GGA-PBEsol run on LaPPd (F-43m) (remark: doubtful) finished: mean high-frequency relative permittivity = 15.91, orientationally averaged refractive index in the long-wavelength limit = 3.988
GGA-PBEsol run on Au3S2Te2V (Cmm2) (remark: doubtful) finished: mean high-frequency relative permittivity = 11.64, average κL at 300 K = 1.801 W/mK, lattice thermal conductivity (κxx + κyy + κzz)/3 at 300 K with one isotope per element = 1.804 W/mK, orientationally averaged refractive index in the long-wavelength limit = 3.412
GGA-PBEsol run on AsAuSi (R3m), +3% uniaxial strain along [11-20], other dimensions held (remark: doubtful) finished: mean high-frequency relative permittivity = 13.12, orientationally averaged refractive index in the long-wavelength limit = 3.623
r2SCAN+D3(BJ) run on Cl4CsK2Li (Cmmm) finished: mean high-frequency relative permittivity = 2.466, orientationally averaged refractive index in the long-wavelength limit = 1.570
GGA-PBEsol run on MoO12W3 (P4) (remark: doubtful) finished: mean high-frequency relative permittivity = 7.319, orientationally averaged refractive index in the long-wavelength limit = 2.705
r²SCAN run on Ag2InSe6Sr2Y (Cm) (remark: doubtful: this method may have relaxed the cell to another structure than the given one) finished: mean high-frequency relative permittivity = 7.756
r2SCAN+D3(BJ)-ATM run on Na2Ag2Br3I (C2) finished: mean high-frequency relative permittivity = 3.068, orientationally averaged refractive index in the long-wavelength limit = 1.752
r2SCAN+D4 run on Cs3Br2Cl (Cmcm) finished: mean high-frequency relative permittivity = 2.439, orientationally averaged refractive index in the long-wavelength limit = 1.562
GGA-PBEsol run on Al2Ga2PSb3 (Fmm2) (remark: doubtful) finished: mean high-frequency relative permittivity = 13.77, orientationally averaged refractive index in the long-wavelength limit = 3.711
GGA-PBEsol run on CaHg2S5Zn2 (R3m) (remark: doubtful) finished: mean high-frequency relative permittivity = 7.072, orientationally averaged refractive index in the long-wavelength limit = 2.659
GGA-PBEsol run on Al3Ga3InP7 (R3m) (remark: doubtful) finished: mean high-frequency relative permittivity = 9.705, average κL at 300 K = 27.46 W/mK, basal-plane (⊥ c) lattice thermal conductivity at T = 300 K = 33.47 W/mK, c-axis lattice thermal conductivity at 300 K = 15.45 W/mK, lattice thermal conductivity (κxx + κyy + κzz)/3 at 300 K with one isotope per element = 28.05 W/mK, orientationally averaged refractive index in the long-wavelength limit = 3.115
GGA-PBEsol run on Cl8HfTh (I-4m2) finished: mean high-frequency relative permittivity = 4.237, orientationally averaged refractive index in the long-wavelength limit = 2.058, birefringence n∥ − n⊥ relative to the optic axis = -0.138
GGA-PBEsol run on BCdCl2O3RbZn (R3) finished: mean high-frequency relative permittivity = 2.557, orientationally averaged refractive index in the long-wavelength limit = 1.599, birefringence n∥ − n⊥ relative to the optic axis = -0.010
r2SCAN+D3(BJ)-ATM run on Sc2S3 (C2/m), -2.25% uniaxial strain along [010] finished: mean high-frequency relative permittivity = 7.224, orientationally averaged refractive index in the long-wavelength limit = 2.688
r2SCAN+D3(BJ) run on BiS4Sb3Te2 (Pm) (remark: doubtful) finished: mean high-frequency relative permittivity = 16.54, orientationally averaged refractive index in the long-wavelength limit = 4.067
DFT-LDA run on HISTl2 (P4mm) (remark: doubtful) finished: mean high-frequency relative permittivity = 8.132, orientationally averaged refractive index in the long-wavelength limit = 2.852
r²SCAN run on Li2MgGeSeS3 (P1) finished: mean high-frequency relative permittivity = 4.293, orientationally averaged refractive index in the long-wavelength limit = 2.072
r²SCAN run on As4Ba3Na4Sr (P-43m) finished: mean high-frequency relative permittivity = 5.975, orientationally averaged refractive index in the long-wavelength limit = 2.444, birefringence n∥ − n⊥ relative to the optic axis = 0.000
GGA-PBEsol run on CdS2Zn (R3m) (remark: doubtful) finished: mean high-frequency relative permittivity = 6.310, orientationally averaged refractive index in the long-wavelength limit = 2.512
r2SCAN+D3(BJ) run on O3PtZn (R3c) (remark: doubtful) finished: mean high-frequency relative permittivity = 8.995, orientationally averaged refractive index in the long-wavelength limit = 2.999
AM05 run on GeMg2O4 (I-42d) finished: mean high-frequency relative permittivity = 2.965, orientationally averaged refractive index in the long-wavelength limit = 1.722, birefringence n∥ − n⊥ relative to the optic axis = -0.009; vs experiment: GeMg2O4 (Fd-3m): refractive index 1.769 (powder, at 589 nm, grain immersion in white light)
AM05 run on KMgNaS4Si (I222) finished: mean high-frequency relative permittivity = 4.270, orientationally averaged refractive index in the long-wavelength limit = 2.066
GGA-PBEsol run on Ba4Zr3PbO12 (Im-3m) finished: mean high-frequency relative permittivity = 5.044, orientationally averaged refractive index in the long-wavelength limit = 2.246, birefringence n∥ − n⊥ relative to the optic axis = 0.000
r2SCAN+D3(BJ)-ATM run on CaNb2O6 (C2/m), +0.5% biaxial strain in the (001) plane finished: mean high-frequency relative permittivity = 3.959, orientationally averaged refractive index in the long-wavelength limit = 1.990; vs experiment: CaNb2O6 (fersmite, Pbcn): refractive index 2.19 (at 589 nm, greatest principal value, natural mineral, about 6 wt% rare-earth oxides and 2 wt% TiO2)